We ran PBEsol+DMFT on Pt5NiAu4 in #123 and found that its calculated band gap is 0.00 eV. In experiments on unstrained V (Im-3m), the volume is 13.78 Å³/atom (diffraction). When body-centered cubic V (under uniaxial strain of +2.25% in the [111] direction) is calculated with PBEsol, the mean atomic volume is 13.0 Å³/atom. When UPd2Sn2 in #139 is calculated with PBEsol, the mean atomic volume is 21.0 Å³/atom. When AlGaS2Se in #36 (+1.6% (010) biaxial strain) is calculated with vdW-DF-cx, the hole effective mass (harmonic mean over directions) is 0.791 m₀. We ran M06-SX on InTaO4 in #63 (-2.4% (001) biaxial strain) and found that its calculated band gap is 5.04 eV. We ran r2SCAN on Al6Ge5 in #167 and found that its calculated minimum direct energy gap is 1.005 eV. When Ag3HfF7 in R3m is calculated with PBEsol (remark: doubtful: two programs disagree under PBEsol), the median of the energy distribution of optical transitions is 8.452 eV. When ordered CdSnP0.5Sb1.5 in #5 is calculated with HSE06, the calculated minimum direct energy gap is 0.282 eV. When Sc4PAsBi2 in P2/m (-1% biaxial strain in the (010) plane) is calculated with OFR2, the N(E) within ~0.2 eV of E_F is 0.233 states/eV per atom, the strain energy per atom is 2.154 meV atom⁻¹ and the average of the two in-plane principal stresses (tension taken as positive) is -1.546 GPa. We ran PBEsol on Cr5Cu in #123 (remark: without LO-TO splitting) and found that its highest optical phonon frequency at Γ is 339 cm^-1. We ran r2SCAN+SOC on BaTiP2 in R-3m (on the lattice of BaHfP2) and found that its N(E) within ~0.2 eV of E_F is 0.210 states/eV per atom and its average Fermi velocity is 4.411 10⁵ m/s. When CdSiO3 in P21/c is calculated with PBEsol, the distance from oxygen to the closest atom in its first coordination shell is 1.604 Å and the maximum first-shell O–neighbour separation r_max is 1.670 Å. Experiment gives C6H4F8N2O6 (P-1) at ambient pressure a volume of 11.69 Å³/atom (293 K, diffraction). When C6H4F8N2O6 in #2 (pressure: 0.5 GPa) is calculated with r2SCAN+D3(BJ), the mean atomic volume is 10.1 Å³/atom. When Cs2PtBi2 in #63 is calculated with PBEsol, the G_VRH is 6.17 GPa, the VRH Young's modulus is 16.16 GPa, the Poisson's ratio (Voigt–Reuss–Hill average) is 0.309, the longitudinal acoustic velocity (polycrystalline average) is 1.742 km/s and the transverse acoustic velocity v_T in polycrystalline form is 0.915 km/s. When Nb16CuPt in #65 is calculated with r2SCAN, the maximum first-shell Pt–neighbour separation r_max is 2.826 Å. When Sc7Ge2Te2 in Imm2 (+1.5% uniaxial strain along [001]) is calculated with r2SCAN, the mean atomic volume is 22.6 Å³/atom.